{"compound": "Sc2GeTe", "space_group": "P63/mmc", "method": "r2SCAN+SOC", "density of states within about 0.2 eV of the Fermi energy [states/eV per atom]": 0.159}
{"compound": "monoclinic Li2CaCd2Te4", "space_group": "C2/m, #12", "method": "HSE", "remark": "doubtful: it includes the strain energy of another functional's geometry", "formation energy [eV atom⁻¹]": -0.94}
{"compound": "monoclinic NaSbO2", "space_group": "C2/c, #15", "method": "r²SCAN", "ρ_calc [g/cm³]": 4.798, "average nearest-neighbour interatomic distance [angstrom]": 2.057, "unit cell dimension a [angstrom]": 7.514, "lattice parameter b [angstrom]": 7.530, "unit-cell parameter c [angstrom]": 5.543, "angle between the a and c axes of the conventional cell [deg]": 128.7}
{"compound": "cubic perovskite SrFeO3", "method": "LDA+U", "magnetization M [μB/atom]": 0.83, "expt.": "saturation moment per atom = 0.7 μB (in a saturating field, 4 K, pulsed-field magnetization along [111])"}
{"compound": "tetragonal Ti3NbIn2", "space_group": "P4/mmm, #123", "system": "at 10 GPa", "method": "GGA-PBEsol", "lowest zone-centre optic mode frequency (negative when imaginary) [cm^-1]": 102.8}
{"compound": "tetragonal HfTaC2", "space_group": "P4/mmm, #123", "method": "vdW-DF-C09", "remark": "doubtful: it includes the strain energy of another functional's geometry", "formation energy [eV atom⁻¹]": -0.94}
{"compound": "tetragonal WMoPt2", "space_group": "I4/mmm, #139", "method": "rMS-RPBEl", "formation energy [eV atom⁻¹]": -0.28}
{"compound": "cubic W3Rh", "space_group": "Pm-3m, #221", "system": "at the lattice parameters of W3Ag", "method": "r²SCAN", "average nearest-neighbour interatomic distance [angstrom]": 2.822, "mean Rh-site bond distance (CN = 12) [angstrom]": 2.822}
{"compound": "rhombohedral Ga7NP3Sb3", "space_group": "R3m, #160", "method": "GGA-PBEsol", "density of states within about 0.4 eV of the Fermi energy [states/eV per atom]": 0.141}
{"compound": "hexagonal Lu3Y2GaN6", "space_group": "P-6m2, #187", "method": "LDA", "computed minimum direct energy gap [eV]": 1.057}
{"compound": "tetragonal MgIn2Se4", "space_group": "I422, #97", "method": "HSE", "computed band gap [eV]": 0.57}
{"compound": "cubic MgCu4Al", "space_group": "F-43m, #216", "system": "at the lattice parameters of MgCu4In", "method": "rVV10", "density of states within about 0.2 eV of the Fermi energy [states/eV per atom]": 0.485}
{"compound": "tetragonal LaNb2Ru3", "space_group": "P4/mmm, #123", "system": "+2.4% isotropic strain within the (100) plane", "method": "r²SCAN", "volume [Å^3/atom]": 18.6}
{"compound": "monoclinic Sc6InBi2S3", "space_group": "C2/m, #12", "method": "LDA", "density of states within about 0.4 eV of the Fermi energy [states/eV per atom]": 0.663}
{"compound": "rhombohedral SnSi3", "space_group": "R3m, #160", "method": "SCAN+rVV10", "remark": "doubtful: it includes the strain energy of another functional's geometry", "formation energy [eV atom⁻¹]": 0.16}
{"compound": "monoclinic CsLiMgS2", "space_group": "C2/m, #12", "method": "MACE-MPA-0 (machine-learned potential)", "volume [Å^3/atom]": 26.3}